First-principles data

Ga2ZrSe2S2 in R3m
functional: the study of doping limits (r²SCAN+rVV10, against HSE06's band edges)
n-type doping limit below the conduction-band bottom: -1.13 eV

InAl4P5 in Cmc21, (510) surface
functional: DFT-r2SCAN
ionization energy: 5.8 eV

Ca₂MgZnAs₂Se in R3m, no. 160
functional: DFT-r2SCAN
volume: 23 Å³ per atom

CaZnF4 in I41/a, (123) surface
functional: DFT-r2SCAN
surface energy: 0.7 J/m²

Ta₃Mo₈N₁₈ in Amm2, no. 38
functional: DFT-r2SCAN
bulk modulus: 269 GPa

Ba3GaN3 in Cmcm
functional: DFT-r2SCAN
shear modulus: 20 GPa
Young's modulus: 53 GPa

UReB₄ in Pbam, no. 55
functional: DFT-r2SCAN
largest atomic moment: 1.37 μB
magnetisation: 0.00 T
size of the spin polarisation at Fermi level: 0.00 %
lead of parallel spins over the best other order: -30 meV per magnetic atom

Ca₂CuMoO₆ in P1̄, no. 2
functional: r²SCAN+U
volume: 12 Å³ per atom

Mo₆AsTe₆Br in R3̄, no. 148, (011̄2) surface
functional: PET-MAD, on structures that it relaxed and DFT didn't
remark: on (01−12), next to As and Mo
barrier to splitting adsorbed H2 by a learned potential, which relaxed the structures: 0.23 eV
transition-state energy for splitting H2 by a learned potential, which relaxed the structures: -0.17 eV
energy of H2's fragments side by side by a learned potential, which relaxed the structures: -0.24 eV

Rh₄AgIn₅ in P4/m, no. 83, (210) surface
functional: r²SCAN+rVV10
surface energy: 1.3 J/m²

In₃TeSe₃ in R3̄, no. 148
functional: r²SCAN+rVV10
magnetic moment: 0.0 μB per atom

NaLiCdSiSe4 in Pc
functional: HSE06+D3
calculated band gap: 2.8 eV

Y₈AgSc₇O₁₆(O₂)₈ in Cm, no. 8
functional: DFT-r2SCAN
remark: the magnetic order is undecided
largest atomic moment: 0.57 μB
magnetisation: 0.04 T

Ti2InN in P-3m1
functional: DFT-r2SCAN
formation energy: -1.1 eV per atom

YBC in Cmcm, no. 63
functional: PBEsol, with faces that a learned potential relaxed and DFT didn't
formation energy of a 5 nm particle, from slabs that a learned potential relaxed and DFT didn't: -0.337 eV per atom

PtSbSe₂S₂ in P3m1, no. 156
functional: r²SCAN+rVV10
formation energy: -0.3 eV per atom

PrPd₃Be₂ in Pnma, no. 62
functional: DFT-r2SCAN
shear modulus: 27 GPa
Young's modulus: 76 GPa

VNi in P4/mmm, no. 123
functional: DFT-r2SCAN
density: 7.86 g/cm³
energy above competing phases: 22 meV/atom
cohesive energy: 4.84 eV/atom
states at Fermi level: 0.86 per eV per atom

CsBe₃Si₅P₉ in P222₁, no. 17
functional: r²SCAN+rVV10
volume: 19 Å³ per atom

K₅Tl₃O in Immm, no. 71, (100) surface
functional: DFT-r2SCAN
adsorption energy of whole NH3 in r2SCAN: -0.48 eV

CdBeTe2 in Pca21
functional: r²SCAN+rVV10
volume: 28 Å³ per atom

PdPtIn2 in P4/mmm
functional: DFT-r2SCAN
density: 12.55 g/cm³
energy above competing phases: 84 meV/atom
cohesive energy: 4.17 eV/atom
states at Fermi level: 0.33 per eV per atom

RbCu₃Te₂ in P3̄m1, no. 164
functional: DFT-HSE06
calculated band gap: 2.1 eV

aluminum arsenide in Pbca, no. 61
functional: DFT-HSE06
volume: 24 Å³ per atom
measured: AlAs (F-43m): volume = 22.67 Å³/atom (diffraction)

zinc titanium nitride in Cm, no. 8
functional: r²SCAN+rVV10
magnetic moment: 0.0 μB per atom

Sc₅Ti₄N₇ in Cm, no. 8
functional: DFT-r2SCAN
volume: 12 Å³ per atom

Mg₁₂Zn₃AlSe₁₆ in R3m, no. 160
functional: DFT-r2SCAN
magnetic moment: 0.0 μB per atom

GaAl₂N₃ in Cc, no. 9, (311̄) surface
functional: DFT-r2SCAN
surface energy: 2.2 J/m²

LiZnGaAs2 in P-4m2
functional: r²SCAN+rVV10
bulk modulus: 67 GPa

ZnTi4N3 in P63/mmc
functional: DFT-r2SCAN
energy of the cheapest swap of two unlike atoms: 2.67 eV

Ca₉Y₂O₁₂ in C2/m, no. 12, ion: Cu, by: interstitial, directions: 1
functional: HSE06 (on a learned potential's structures, which DFT didn't relax again where its forces were small, with any size correction from that potential's own relaxations, and in HSE06's lattice)
migration barrier for interstitial Cu along the easiest path, by HSE06: 4.48 eV

Ba₂SrLa₅Ga₁₂ in R3̄m, no. 166
functional: r²SCAN+rVV10
density: 5.61 g/cm³
energy above competing phases: 16 meV/atom
cohesive energy: 3.90 eV/atom
states at Fermi level: 0.56 per eV per atom